Simulation summary

## B20 manganese monosilicide
r2SCAN results
magnetic moment: 1.01 μ_B/atom
measured: saturation moment per atom 0.2 μB (B20, spontaneous moment per Mn; helimagnetic in zero field)

## Fe₂Ge₃ in P4̄c2
RPBE results
magnetic moment: 0.00 μ_B/atom

## fcc strontium
LDA results
magnetic moment: 0.00 μ_B/atom

## cuprous chromite in R3̄m
r²SCAN0 results
remark: in its own antiferromagnetic order
magnetic moment: 0.00 μ_B/atom

## GdAl2 in Fd-3m
PBE0 results
magnetic moment: 2.46 μ_B/atom
measured: saturation moment per atom 2.37 μB (MgCu2 type, single crystal, 4.2 K, induction magnetometry)

## CsGdZnTe₃ in Cmcm
r²SCAN0 results
remark: in its own antiferromagnetic order
magnetic moment: 0.00 μ_B/atom

## pentavanadium trisilicide in I4/mcm
optB86b-vdW results
magnetic moment: 0.00 μ_B/atom

## rock-salt VN in Fm-3m
HSE06+D3 results
remark: in its own antiferromagnetic order
magnetic moment: 0.00 μ_B/atom

## PbO-type iron telluride
B3LYP results
remark: in its own antiferromagnetic order
magnetic moment: 0.00 μ_B/atom

## blue bronze K₃Mo₁₀O₃₀
r²SCAN0 results
magnetic moment: 0.02 μ_B/atom

## CoB in Pnma
vdW-DF2 results
magnetic moment: 0.00 μ_B/atom

## double perovskite Cs2NaFeCl6 in Fm-3m
PBE+D3 results
remark: in its own antiferromagnetic order
magnetic moment: 0.00 μ_B/atom

## Sc3CrO6 in R-3
r2SCAN results
remark: in its own antiferromagnetic order
magnetic moment: 0.00 μ_B/atom

## thorium sesquisulfide in Pnma
HSE06 results
magnetic moment: 0.00 μ_B/atom

## Cr3Si in Pm-3n
PBE results
magnetic moment: 0.00 μ_B/atom

## spinel FeCr2S4 in Fd-3m
PBEsol results
magnetic moment: 0.29 μ_B/atom
measured: net moment 0.269 μB/atom (at 4.2 K, by magnetometry, on a single crystal)

## alpha-manganese molybdate
optB86b-vdW results
remark: in its own antiferromagnetic order
magnetic moment: 0.00 μ_B/atom

## chromium(III) fluoride in R3̄c
HSEsol results
remark: in its own antiferromagnetic order
magnetic moment: 0.00 μ_B/atom

## Ho-211 (BaHo₂CuO₅)
r²SCAN+U results
remark: in its own antiferromagnetic order; 4f moments left out
magnetic moment: 0.00 μ_B/atom

## Ni2NbAl in Fm-3m
r²SCAN+D4 results
magnetic moment: 0.00 μ_B/atom

## EuCd₂P₂ in P3̄m1
r²SCAN+rVV10 results
magnetic moment: 1.40 μ_B/atom
measured: saturation moment per atom 1.38 μB (trigonal CaAl2Si2-type, 1.8 K, magnetometry)

## double perovskite barium gadolinium niobate in I4/m
PBE results
magnetic moment: 0.70 μ_B/atom

## cubic perovskite barium iridate
revPBE results
magnetic moment: 0.00 μ_B/atom
measured: BaIrO3 (9-layer polytype, C2/m): saturation moment per atom 0.006 μB (5 K, magnetisation)

## D022 TaPd₃
r²SCANh results
magnetic moment: 0.00 μ_B/atom